* As3Ga3Y10 in P-62m: HSE elastic constant C33 116.1 GPa, elastic constant C44 44.43 GPa, Poisson's ratio (Hill average) 0.206
* Al3Pt4Sc in R-3m: GGA-PBEsol elastic constant C33 141.1 GPa, elastic constant C44 61.81 GPa, Poisson's ratio (Hill average) 0.335, longitudinal speed of sound in a polycrystal 4.339 km/s, transverse speed of sound in a polycrystal 2.162 km/s, elastic Debye temperature 290.5 K
* Mg4Pt5Ti in P4/mmm: GGA-PBEsol elastic constant C33 187.1 GPa, elastic constant C44 88.20 GPa, Poisson's ratio (Hill average) 0.299, longitudinal speed of sound in a polycrystal 4.340 km/s, transverse speed of sound in a polycrystal 2.325 km/s, elastic Debye temperature 311.2 K
* Rh3Ru4 in P6_3/m: GGA-PBEsol elastic constant C33 651.8 GPa, elastic constant C44 131.0 GPa, Poisson's ratio (Hill average) 0.279, longitudinal speed of sound in a polycrystal 6.601 km/s, transverse speed of sound in a polycrystal 3.656 km/s, elastic Debye temperature 510.5 K
* BCCoZr in P4/nmm: GGA-PBEsol elastic constant C33 442.0 GPa, elastic constant C44 114.0 GPa, Poisson's ratio (Hill average) 0.270, longitudinal speed of sound in a polycrystal 7.842 km/s, transverse speed of sound in a polycrystal 4.402 km/s, elastic Debye temperature 669.3 K
* CrZn3Zr4 in P4/mmm: r²SCAN elastic constant C33 144.3 GPa, elastic constant C44 45.76 GPa, Poisson's ratio (Hill average) 0.339, longitudinal speed of sound in a polycrystal 4.971 km/s, transverse speed of sound in a polycrystal 2.456 km/s, elastic Debye temperature 312.9 K
* Al8Pt6Si in R-3: GGA-PBEsol elastic constant C33 305.3 GPa, elastic constant C44 90.67 GPa, Poisson's ratio (Hill average) 0.289, longitudinal speed of sound in a polycrystal 5.316 km/s, transverse speed of sound in a polycrystal 2.896 km/s, elastic Debye temperature 383.7 K
* CuRh3Ti2 in P-3m1: GGA-PBEsol elastic constant C33 350.7 GPa, elastic constant C44 60.15 GPa, Poisson's ratio (Hill average) 0.359, longitudinal speed of sound in a polycrystal 5.720 km/s, transverse speed of sound in a polycrystal 2.683 km/s, elastic Debye temperature 375.9 K
* hexagonal tantalum disilicide: HSE elastic constant C33 511.3 GPa, elastic constant C44 153.4 GPa, Poisson's ratio (Hill average) 0.187, longitudinal speed of sound in a polycrystal 6.736 km/s, transverse speed of sound in a polycrystal 4.180 km/s, elastic Debye temperature 564.1 K [lab value: C33 = 476.7 GPa (at room temperature, by resonant ultrasound spectroscopy), C44 = 143.7 GPa (resonant ultrasound spectroscopy), Poisson's ratio = 0.1892 (single crystal, resonant ultrasound spectroscopy), Debye temperature = 465 K (calorimetric, low-temperature specific heat)]
* SrMnTeO6 in P312: GGA-PBEsol elastic constant C33 121.1 GPa, elastic constant C44 43.16 GPa, largest spin moment on one atom 2.491 μB, Poisson's ratio (Hill average) 0.294, longitudinal speed of sound in a polycrystal 5.857 km/s, transverse speed of sound in a polycrystal 3.161 km/s
* Cd2HgSeTe2 in P3m1: GGA-PBEsol elastic constant C33 71.12 GPa, elastic constant C44 12.18 GPa, Poisson's ratio (Hill average) 0.357
* Pt7Rh4Ru in P-3m1: GGA-PBEsol elastic constant C33 483.6 GPa, elastic constant C44 104.2 GPa, Poisson's ratio (Hill average) 0.329